Simulation summary

tetragonal SrC2 [I4/mmm], -0.5% biaxial strain in the (100) plane | PBE0 | calculated Eg (direct): 4.507 eV
open-framework Si (Si24) | evGW0@r²SCAN | calculated Eg (direct): 1.134 eV; vs expt.: smallest direct gap 1.51 eV (single crystal, optical absorption)
GaAl3C2O2 [#42], +1.6% [010] uniaxial strain | DFT (r2SCAN) | calculated Eg (direct): 1.740 eV
HgNa2SiS2Se2 [#42] | mTASK | calculated Eg (direct): 2.088 eV
BaZnAsH [P4/nmm] | DFT (r2SCAN) | calculated Eg (direct): 0.560 eV
ordered Mo0.75W0.25O3 [#8], (001)-plane biaxial strain: -2.4% | DFT-PBEsol | calculated Eg (direct): 0.648 eV
ZrBa2GeO6 [#225] | GW (G0W0 from r²SCAN) | calculated Eg (direct): 5.820 eV
Al3GaBAs5 [#160], same cell size and shape as InAl3BAs5 | evGW@r²SCAN | calculated Eg (direct): 1.086 eV
MgSiO3 [#11] | HSE06+D3 | calculated Eg (direct): 6.937 eV; vs expt.: MgSiO3 (enstatite, Pbca): band gap 8.8 eV (300 K, normal-incidence specular reflectance)
Pb3ZnS3Se [P3m1] | mTASK | calculated Eg (direct): 2.798 eV
SrKP [#216] | GW (G0W0 from HSE06) | calculated Eg (direct): 2.782 eV
NaK3TiS4 [P-43m] | hybrid DFT (HSE06) | calculated Eg (direct): 2.500 eV